Calculated properties

At the DFT (r2SCAN) level, LaCdSi (I41md, No. 109) shows an average volume per atom of 25 Å³/atom. At the r2SCAN+SOC level, SrPdAuSi2 (I-4m2, No. 119) shows an average volume per atom of 19 Å³/atom. At the DFT (r2SCAN) level, NiMn (Pmmn, No. 59) shows an average volume per atom of 10 Å³/atom. When NiMn (P4/mmm) is measured, the volume is 11.89 Å³/atom (diffraction). According to MACE-MPA-0 (machine-learned potential), Cu2HgSnS4 (I-42m) has an average volume per atom of 22 Å³/atom. According to DFT-LDA, VCoGe (P63/mmc, No. 194) has an average volume per atom of 12 Å³/atom. According to DFT (PBEsol), W2NiAl3 (R-3m, No. 166) (-4.5% uniaxial strain along [0001]) has an average volume per atom of 13 Å³/atom. At the SevenNet-l3i5 (machine-learned potential) level, NdTaSbO (P4/nmm, No. 129) shows an average volume per atom of 21 Å³/atom. According to MACE-MPA-0 (machine-learned potential), GaAl3P2Bi2 (R3m, No. 160) (+0.75% biaxial strain in the (0001) plane) has an average volume per atom of 27 Å³/atom. At the DFT (PBEsol) level, Ca2MgN6C6O6 (R-3, No. 148) shows an average volume per atom of 10 Å³/atom. At the DFT (PBEsol) level, SrPbSe2 (P4/mmm) shows an average volume per atom of 29 Å³/atom. According to GFN1-xTB (tight binding), GaN (P42/mnm) has an average volume per atom of 14 Å³/atom. In experiments on GaN (P63mc), the volume is 11.52 Å³/atom (diffraction). According to rVV10, Sn2TiS3Se3 (P3m1, No. 156) (at 1 GPa) has an average volume per atom of 23 Å³/atom. At the SevenNet-l3i5 (machine-learned potential) level, Ta2WVP4 (P-6m2, No. 187) shows an average volume per atom of 15 Å³/atom. At the DFT (PBEsol) level, hexagonal zinc telluride (P63mc, No. 186) (-0.75% uniaxial strain along [11-20]) shows an average volume per atom of 28 Å³/atom. Experimentally, unstrained ZnTe (P63mc) has a volume of 27.59 Å³/atom (diffraction). According to PET-OMat-S (machine-learned potential), Na2TlAsSe4 (I-42m, No. 121) has an average volume per atom of 31 Å³/atom. At the PET-MAD-S 1.6 (machine-learned potential) level, Ti2PtPdGa2 (P-6m2, No. 187) shows an average volume per atom of 15 Å³/atom. According to DFT (r2SCAN), MoPd4 (R-3m, No. 166) (+0.75% biaxial strain in the (0001) plane) has an average volume per atom of 15 Å³/atom. According to r2SCAN+rVV10, Ti4Mo3Pt (Pmmm) has an average volume per atom of 15 Å³/atom. At the DFT-LDA level, PdIn (P6/mmm, No. 191) shows an average volume per atom of 19 Å³/atom. According to GFN1-xTB (tight binding), Ga4P3As (P3m1, No. 156) has an average volume per atom of 23 Å³/atom. At the DFT-LDA level, MgAl4As4Se (R3m, No. 160) shows an average volume per atom of 23 Å³/atom. According to Tersoff (force field), Ge3Si5 (R3m, No. 160) (+0.8% uniaxial strain along [0001]) has an average volume per atom of 21 Å³/atom. At the GFN1-xTB (tight binding) level, SiC (Imm2) (at 8 GPa) shows an average volume per atom of 12 Å³/atom. As measured, SiC (R3m) at ambient pressure has a volume of 10.35 Å³/atom (diffraction). At the DFT (PBEsol) level, YTa3Al8 (R3m, No. 160) shows an average volume per atom of 16 Å³/atom. According to SevenNet-l3i5 (machine-learned potential), Ga2SiSe (I-42d, No. 122) (-1% biaxial strain in the (100) plane) has an average volume per atom of 24 Å³/atom. According to DFT (r2SCAN), NbTaC (P21/m, No. 11) has an average volume per atom of 14 Å³/atom. At the DFT (r2SCAN) level, K5BrI4 (I4/mmm) shows an average volume per atom of 43 Å³/atom. At the HSE12s level, W2P (I4/mcm) shows an average volume per atom of 14 Å³/atom. At the r2SCAN+SOC level, Sc2GaP (R-3m, No. 166) shows an average volume per atom of 20 Å³/atom. According to DFT (PBEsol), Zn2SnTe2Se2 (P2) (at 2 GPa) has an average volume per atom of 27 Å³/atom. According to DFT (r2SCAN), WNb2AlC2 (P3m1, No. 156) has an average volume per atom of 13 Å³/atom. At the hybrid DFT (HSE06) level, Mo2PtNi (Pmm2, No. 25) shows an average volume per atom of 14 Å³/atom.